First-principles data

| crystal | space group | system | theory | remark | cell volume per atom [Å3/atom] | measured |
|---|---|---|---|---|---|---|
| Na2K2PoTe | P4mm, #99 | superlattice with a 1 + 1 repeat | HSE06 | - | 36.4 | - |
| GaYSi2 | P4/mmm, #123 | - | r²SCAN | - | 18.3 | - |
| GaAlAg2S4 | P3m1, #156 | superlattice with a 2 + 2 repeat | PBEsol | - | 18.1 | - |
| ZnMg3Se2S2 | Cmm2, #35 | superlattice with a 1 + 1 repeat | PBEsol | - | 23.4 | - |
| YMg2Ge2 | I4/mmm, #139 | - | r²SCAN | - | 20.9 | - |
| CuCoLaSi2 | P4/nmm, #129 | - | r²SCAN | - | 16.4 | - |
| AgAl | P-3m1, #164 | superlattice with a 4 + 4 repeat | PBEsol | - | 16.4 | AgAl (R-3m): volume 17.18 Å³/atom (diffraction) |
| chalcopyrite GaCuS2 | - | - | PBEsol | - | 18.3 | volume 18.75 Å³/atom (diffraction) |
| Cr2As | Fm-3m, #225 | - | r²SCAN | not the ground state; doubtful | 16.8 | Cr2As (P4/nmm): volume 13.64 Å³/atom (diffraction) |
| NbTaB4 | P6/mmm, #191 | superlattice with a 1 + 1 repeat | PET-OMAD-S (machine-learned potential) | - | 9.1 | - |
| RuPdBaGe2 | I-4m2, #119 | - | rMS-RPBEl | - | 21.6 | - |
| Pt4CoNi | P4/nmm | 2 + 2 superlattice | PBEsol | - | 13.6 | - |
| GaInAl2Mn4 | P4/mmm, #123 | superlattice with a 2 + 2 repeat | PET-OMat-S (machine-learned potential) | - | 14.2 | - |
| GaMn2Zr2GeC2 | P3m1, #156 | superlattice with a 2 + 2 repeat | r²SCAN | doubtful | 14.5 | - |
| CoNiAu2Cu2In2 | Pmmm | 2 + 2 superlattice | r²SCAN | not the ground state | 15.1 | - |
| Sn2Pd3Ni3 | Pmm2, #25 | superlattice with a 1 + 1 repeat | MACE-MPA-0 (machine-learned potential) | - | 14.8 | - |